Computed values

crystal  space group  system  method  remark  result  experimental value
yttrium scandium indium nitride (YSc3In2N6)  No. 156  neutral interstitial fluorine atom, 48-atom cell, from the pure elements  mBEEF  doubtful: it includes the strain energy of another functional's geometry  energy of formation 0.6 eV  -
Ti6Rh7Al16 intermetallic  No. 225  copper atom occupying a rhodium lattice site (site 1 of 2), 1 in 7  DFT (LDA)  -  substitution energy E_sub 1.4 eV  -
calcium manganese mercury oxide (Ca4MnHgO6)  No. 12  -  DFT (r2SCAN)  -  largest atomic spin magnetic moment 4.298 μB  -
TiP (titanium phosphide)  No. 109  -  vdW-DF-C09  -  total magnetic moment per atom 0.2 Bohr magnetons per atom  -
SnGe3SeSTe2  No. 6  -  hybrid DFT (HSE06)  doubtful: the k-points may have missed a band edge, or a crossing of bands  computed E_gap 0.5 eV  -
ordered W0.6Mo0.4S2  No. 8  -  PET-OMAD-S+D3(BJ) (machine-learned potential)  -  min. optical phonon freq. at Γ (imag. as negative) 64.17 cm-1  -
Mg3Zn5S5Se3  No. 6  arsenic atom occupying a selenium lattice site (site 3 of 3), 1 in 6  hybrid DFT (HSE06)  doubtful: it includes the strain energy of another functional's geometry  substitution energy E_sub 2.7 eV  -
MgNi2Cu3 intermetallic  No. 166  (0001) facet, 12.5 Å film  hybrid DFT (HSE06)  -  electron work function 4.0 eV  -
titanium iridium silicide (Ti2IrSi2)  No. 12  (010) facet, 3.9 Å film  DFT (r2SCAN)  -  electron work function 4.5 eV  -
V7Al intermetallic  No. 166  -  r²SCAN+D3(BJ)  -  DOS within ~0.4 eV of E_F 1.258 states/eV per atom  -
vanadium gold aluminum carbide (V4AuAlC2)  No. 187  (11-20) facet, 7.2 Å film  EV93  -  electron work function 3.5 eV  -
antiperovskite Sr3SnO  No. 221  tellurium atom occupying a tin lattice site, 1 in 8  DFT (PBEsol)  doubtful  substitution energy E_sub -0.3 eV  -
Zr5CN4  Immm  (010) surface, 4.6 Å film  hybrid DFT (HSE06)  doubtful: it includes the strain energy of another functional's geometry  E_surf 1.7 J/m²  -
RbCuFCl2  No. 140  (100) facet, 7.3 Å film  PBEsol+DMFT  -  computed E_gap 3.2 eV  -
BaCa2Mg2In2 intermetallic  No. 166  -  DFT (r2SCAN)  -  formation energy -0.4 eV/atom  -
C14 Laves phase TiCr2  -  (10-10) facet, 4.2 Å film  DFT (PBEsol)  -  electron work function 4.0 eV  -
HfNbPd intermetallic  No. 129  -  BEEF-vdW  -  computed E_gap 0.0 eV  -
Fe6BSi2  No. 189  -  DFT (PBEsol)  -  total magnetic moment per atom 1.3 Bohr magnetons per atom  -
MgYPt2 intermetallic  -  (110) slab, about 7 Å thick  DFT (PBEsol)  -  lattice constant a 4.899 Å; b lattice parameter 6.049 Å; average nearest-neighbour interatomic distance 2.754 Å; geometric thickness (center to center of the outermost atoms) 5.077 Å  -
zirconium tin selenide (ZrSnSe4)  No. 36  phosphorus atom occupying a selenium lattice site (site 4 of 4), 1 in 24  r²SCAN+D3(BJ)  -  lattice constant a 3.809 Å; b lattice parameter 15.29 Å; length of lattice vector c 10.83 Å; average distance from the dopant site to its nearest neighbor 2.272 Å; volumetric strain based on volume per atom -0.868 %  -
hexagonal potassium bismuthide  No. 194  -  vdW-DF3-opt1  -  computed energy separation between the highest filled and lowest empty states 0.111 eV  -
Fe2PtNi intermetallic  No. 166  (10-10) facet, 5.3 Å film  DFT (PBEsol)  -  E_surf 2.3 J/m²  -
1T-platinum disulfide  -  -  DFT (LDA)  -  computed maximum bandgap in the neighbourhood of the Fermi energy 0.507 eV; computed energy separation between the highest filled and lowest empty states 0.507 eV  band gap 0.7 eV (powder, quoted from Hulliger)
Co2NiCuAl4  Amm2  -  hybrid DFT (HSE06)  -  DOS within ~0.4 eV of E_F 0.284 states/eV per atom  -
magnesium vanadium oxide (MgV2O4)  No. 141  lead atom occupying a vanadium lattice site, 1 in 8  DFT (PBEsol)  -  substitution energy E_sub 4.4 eV  -
CaRuGa2 intermetallic  No. 166  neutral vacancy on the ruthenium sublattice, 32-atom cell, from the pure elements  DFT (r2SCAN)  -  energy of formation 0.8 eV  -
tin mercury selenide (SnHg3Se4)  No. 31  -  HISS+SOC  -  computed smallest valence-to-conduction band gap at the same k-point 1.530 eV  -
C40 niobium disilicide  No. 181  chromium atom occupying a niobium lattice site, 16.7% Cr  DFT (PBEsol)  -  DOS within ~0.4 eV of E_F 0.366 states/eV per atom  -
Ti3Au2In intermetallic  No. 123  neutral indium interstitial, 24-atom cell, from the pure elements  AM05  doubtful: it includes the strain energy of another functional's geometry  energy of formation 3.4 eV  -
YPd2Si  P63/mmc  (10-10) surface, 11.0 Å film  AM05  doubtful  DOS within ~0.2 eV of E_F 0.550 states/eV per atom  -
RhNi4 intermetallic  No. 139  (110) facet, 3.6 Å film  hybrid DFT (HSE06)  doubtful: the run may have ended in a false, metastable or unconverged electronic or spin state  total magnetic moment per atom 1.1 Bohr magnetons per atom  -
VW2CN2  No. 187  -  DFT (r2SCAN)  -  DOS within ~0.2 eV of E_F 0.340 states/eV per atom  -